At the HSE06 level, monoclinic Cr3TiC2N2 [C2/m] shows a density of states within about 0.4 eV of the Fermi energy of 0.216 states/eV per atom. At the r2SCAN level, monoclinic InAg2Sr2(100) [C2/c] (10.2 Å film) shows a surface energy γ of 0.6 J m⁻². At the LDA level, orthorhombic InScTe3 [Cmc2_1] shows a calculated minimum direct band gap of 0.441 eV. According to PET-MAD-S 1.6 (machine-learned potential), monoclinic CdAs2(001) [P2_1/c] (8.2 Å film) has a surface energy γ of 0.5 J m⁻². At the PBEsol level, a Mg-on-Sc substitution in tetragonal InRu3Sc4 [P4/mmm] (1 in 16) shows an energy of substitution of 1.1 eV. According to PBEsol+DMFT, an Au-on-Pt substitution in tetragonal PtCo2Ti [P4/mmm] (25% Au) has a maximum dynamically screened moment of a d shell in the paramagnetic state of 0.424 Bohr magnetons and a largest instantaneous d-electron local moment of 1.597 Bohr magnetons. According to HSE06, a P-on-C substitution (6-fold site) in rhombohedral Al8C3N4 [R-3m] (1 in 9) has an energy of substitution of 2.2 eV. According to HSE12s, tetragonal GaPtNb6 [I4/mmm] has a calculated energy gap of 0.0 eV. According to HSE06, a neutral vacancy on the Ca sublattice (site 2 of 2) in trigonal Au2Ca2PSb [P3m1] (24-atom cell, from the pure elements) (remark: doubtful: it includes the strain energy of another functional's geometry) has an energy of formation of 3.1 eV. At the GW (G0W0@HSE06) level, a free-standing 2D crystal of hexagonal MoSeTe [P6_3mc] (2 layers) shows a calculated minimum direct band gap of 1.336 eV. At the PBEsol level, YbMnSb2 [P4/nmm] shows an a of 4.242 Å and a lattice constant c of 9.967 Å. When YbMnSb2 (P4/nmm) is measured, a = 4.322, c = 10.828 Å (tetragonal HfCuSi2 type, single crystal, 300 K, single-crystal X-ray diffraction). According to r2SCAN, tetragonal Ru3Nb2Ti(101) [P4/mmm] (11.6 Å film) has a mean NN distance of 2.592 Å, a film thickness measured between the outermost atomic centers of 10.31 Å and a minimum distance between any two atoms of 2.488 Å.